Calculated properties

PBE gives LaFe6Co6B6 (lanthanum iron cobalt boride) (R-3m, No. 166) a mean atomic volume of 10 Å³ per atom.
PBE gives intermetallic CoAl (R-3m, No. 166) (FM ordering) a mean atomic volume of 12 Å³ per atom.
r²SCAN gives fcc Mo a mean atomic volume of 16 Å³ per atom. In the lab, Mo (Im-3m) shows a volume of 15.59 Å³/atom (diffraction).
rSCAN gives ordered Hf0.5Zr0.5N (P4/mmm, No. 123) a mean atomic volume of 12 Å³ per atom.
PBEsol gives ordered In0.5Ga0.5N (R3m, No. 160) (uniaxial strain ε = -1% along [0001]) a mean atomic volume of 13 Å³ per atom.
PET-OMAD-S (machine-learned potential) gives In2PbP2 (indium lead phosphide) (Cmcm, No. 63) a mean atomic volume of 24 Å³ per atom.
PBEsol predicts that KNbO3 (potassium niobium oxide) (Pm-3m, No. 221) (at 6 GPa) has a mean atomic volume of 12 Å³ per atom. In the lab, KNbO3 (P4mm) at ambient pressure shows a volume of 12.98 Å³/atom (diffraction).
PET-OMAD-S (machine-learned potential) gives Ta2Nb2TiC5 (Cm) a mean atomic volume of 11 Å³ per atom.
PET-OMat-S (machine-learned potential) gives HfTa5C6 (hafnium tantalum carbide) (P-3m1, No. 164) (uniaxial strain ε = -2.4% along [0001]) a mean atomic volume of 11 Å³ per atom.
r2SCAN+D3(BJ) predicts that GaSe (gallium selenide) (C2/m, No. 12) (remark: doubtful) has a mean atomic volume of 25 Å³ per atom. Measurements on GaSe (P63/mmc) find a volume of 24.13 Å³/atom (diffraction).
LDA gives ZrS2 (zirconium sulfide) (P4_2/nmc, No. 137) a mean atomic volume of 20 Å³ per atom.
rev-vdW-DF2 gives PbSiCSn (R3m, No. 160) a mean atomic volume of 21 Å³ per atom.
PBE gives ordered Sn0.25Si0.75O2 (C2, No. 5) a mean atomic volume of 16 Å³ per atom.
LDA predicts that CoPt2Ni2Si4 (P3m1) (-0.5% uniaxial strain along [0001]) has a mean atomic volume of 13 Å³ per atom.
PET-OMat-S (machine-learned potential) predicts that MnAu2Al (Fm-3m) has a mean atomic volume of 16 Å³ per atom.
r²SCAN predicts that LiSbTe2 (P-3m1) (-2% uniaxial strain along [0001]) has a mean atomic volume of 28 Å³ per atom.
PBE predicts that CuZnO2 (copper zinc oxide) (P3m1, No. 156) has a mean atomic volume of 12 Å³ per atom.
SevenNet-0+D3(BJ) (machine-learned potential) predicts that Bi2Sb2S3Te3 (R3m, No. 160) ((001) plane strained biaxially by +2%) has a mean atomic volume of 29 Å³ per atom.
PET-MAD-S 1.6 (machine-learned potential) predicts that Ti3Cr3S (titanium chromium sulfide) (Cm, No. 8) ((010) plane strained biaxially by +0.8%) has a mean atomic volume of 14 Å³ per atom.
PBEsol predicts that AuInO2 (gold indium oxide) (P6_3/mmc, No. 194) (uniaxial strain ε = +1.2% along [11-20]) has a mean atomic volume of 15 Å³ per atom.
r²SCAN predicts that ordered Cd0.2Hg0.8S (Imm2, No. 44) has a mean atomic volume of 26 Å³ per atom.
PBEsol gives KLaTi2O6 (I-42m) a mean atomic volume of 12 Å³ per atom.
LDA gives ZnTe (zinc telluride) (P6_222, No. 180) a mean atomic volume of 24 Å³ per atom. When ZnTe (F-43m) is measured, the volume is 28.22 Å³/atom (diffraction).
MS2 gives ordered Ge0.8Sn0.2 (I-4m2, No. 119) a mean atomic volume of 25 Å³ per atom.
PBEsol predicts that Mn3PtN (R-3m) (at 16 GPa) has a mean atomic volume of 10 Å³ per atom. In the lab, Mn3PtN (Pm-3m) at ambient pressure shows a volume of 12.53 Å³/atom (diffraction).
PET-OMat-S (machine-learned potential) gives RbNiCl3 (P63/mmc) a mean atomic volume of 26 Å³ per atom. In experiments on it, the volume is 24.74 Å³/atom (diffraction).
PBEsol predicts that intermetallic Cu5AuSn2 (Amm2, No. 38) ((010) plane strained biaxially by -0.5%) has a mean atomic volume of 15 Å³ per atom.
PBEsol predicts that Sb2O5 (P2_1/c, No. 14) ((100) plane strained biaxially by -1.6%) has a mean atomic volume of 11 Å³ per atom. As measured, unstrained Sb2O5 (C2/c) has a volume of 11.37 Å³/atom (diffraction).
PBEsol gives RbCdSb (rubidium cadmium antimonide) (P4/nmm, No. 129) ((001) plane strained biaxially by -1.2%) a mean atomic volume of 32 Å³ per atom.
CHGNet 0.3.0 (machine-learned potential) predicts that intermetallic RbMnBi (P4/nmm, No. 129) has a mean atomic volume of 36 Å³ per atom.
PET-MAD-S 1.6 (machine-learned potential) predicts that Ti3Ge2Si (P6_3/mmc, No. 194) has a mean atomic volume of 17 Å³ per atom.
PBE predicts that LaAlO3 (lanthanum aluminum oxide) (I4/mcm, No. 140) has a mean atomic volume of 11 Å³ per atom. In experiments on LaAlO3 (Pm-3m), the volume is 11.08 Å³/atom (diffraction).